Calculated properties

r2SCAN+D3(BJ) gives L12 InPt$_{3}$ in No. 221 ((111)-plane biaxial strain: -0.8%) an atomic volume of 15.8 Å³ per atom. As measured, unstrained InPt3 (Pm-3m) has a volume of 15.86 Å³/atom (diffraction).